Simulation summary

With r²SCAN, we obtain for a 2D form of InTe a theoretical minimum direct band gap of 1.917 eV.
With HSEsol, we obtain for ordered Ga0.2Al0.8P0.2As0.8 (R3m) a theoretical minimum direct band gap of 2.023 eV.
With PBEsol, we obtain for PbZrO3 (P4mm) (biaxial ε_∥ = +1%, (001) plane) a theoretical minimum direct band gap of 2.504 eV.
With r²SCAN+D3(BJ), we obtain for MgIn2Se4 (I-42d) a theoretical minimum direct band gap of 1.467 eV.
Calculations on α-Si3N4 (ε_[0001] = +2.4%, uniaxial) with HSE06@PBE yield a theoretical minimum direct band gap of 6.356 eV. Measurements on unstrained Si3N4 (P31c) find an optical gap of 5.6 eV (powder, diffuse reflectance edge).
Calculations on Rb2Hf2O5 (P4/mmm) with HSE06@PBE yield a theoretical minimum direct band gap of 3.546 eV.
With GW (G₀W₀@PBEsol), we obtain for ordered Sn0.75Si0.25C (P-43m) a theoretical minimum direct band gap of 2.248 eV.
With PBE, we obtain for PbCdS2 (P3m1) a theoretical minimum direct band gap of 1.011 eV.
Calculations on rock-salt SrO (Fm-3m) with LDA yield a theoretical minimum direct band gap of 3.123 eV. Experimentally, it has a smallest direct gap of 5.79 eV (NaCl structure, 2 K, at X).
Calculations on SrHfO3 (Pm-3m) (at 20 GPa) with HSE06@PBE yield a theoretical minimum direct band gap of 5.886 eV. When SrHfO3 (Pnma) is measured, the band gap is 6.1 eV (film, spectroscopic ellipsometry).
Calculations on SnPb4SSe4 (I4mm) (+1% uniaxial strain along [100], other dimensions held) with rev-vdW-DF2 (remark: doubtful: the gap is so narrow that the bands may be crossed or inverted) yield a theoretical minimum direct band gap of 0.066 eV.
Calculations on ordered Mg0.375Zn0.625S0.875Se0.125 (P3m1) with GLLB-SC yield a theoretical minimum direct band gap of 3.123 eV.
With HSE06@PBE, we obtain for AlSbO4 (P3121) (on the lattice of AlAsO4) a theoretical minimum direct band gap of 4.399 eV.
With HSE06, we obtain for a 2D form of CdCl2 (biaxial in-plane strain ε = -0.8%) a theoretical minimum direct band gap of 5.274 eV.
Calculations on 2H-Si (ε_[0001] = +0.8%, uniaxial) with GFN1-xTB (tight binding) yield a theoretical minimum direct band gap of 0.884 eV. When unstrained Si (Fd-3m) is measured, the smallest direct gap is 3.5 eV (single crystal, approximate).
Calculations on ordered Mg0.5Cd0.5S (P3m1) (under uniaxial strain of +4.5% in the [11-20] direction, other dimensions fixed) with HSE06@PBE yield a theoretical minimum direct band gap of 2.648 eV.
Calculations on orthorhombic LiMgN (biaxial ε_∥ = -3%, (100) plane) with r²SCAN yield a theoretical minimum direct band gap of 2.799 eV. In experiments on unstrained LiMgN (alloy, Fm-3m), the band gap is 3.2 eV (photoacoustic spectroscopy).
With HSE06@PBE, we obtain for ordered LiTa0.5Nb0.5O3 (Fm-3m) (at a pressure of 7.5 GPa) a theoretical minimum direct band gap of 3.909 eV.
Calculations on CdGeSb2Se5 (P3m1) (+1% biaxial strain in the (0001) plane, other dimensions held) with HSE06@PBE (remark: doubtful: the step to a band edge, which was taken from another method's bands, may not hold here) yield a theoretical minimum direct band gap of 0.559 eV.
Calculations on MnPS3 (C2/m) (+2% biaxial strain in the (001) plane) with PBE0 yield a theoretical minimum direct band gap of 3.556 eV and a maximum site-projected spin moment of 4.427 μB. Measurements on unstrained MnPS3 (monoclinic layered, antiferromagnetic, C2/m) find an ordered moment of 4.43 μB (for Mn, neutron powder diffraction). Measurements on unstrained MnPS3 (C2/m) find a band gap of 3.0 eV.
With HSE06, we obtain for MoSeTe (P-6m2) (+0.5% biaxial strain in the (0001) plane) a theoretical minimum direct band gap of 0.996 eV.
With r²SCAN, we obtain for ReO3-type WO3 a theoretical minimum direct band gap of 2.045 eV. As measured, WO3 (P21/c) has a smallest direct gap of 3.5 eV (direct optical gap, photoelectrochemical).
Calculations on Sc2AlN3 (P-3m1) with TPSS yield a theoretical minimum direct band gap of 1.874 eV.
With r²SCAN, we obtain for ordered Cd0.5Hg0.25Zn0.25S (P3m1) (biaxial ε_∥ = +0.8%, (0001) plane) a theoretical minimum direct band gap of 1.064 eV.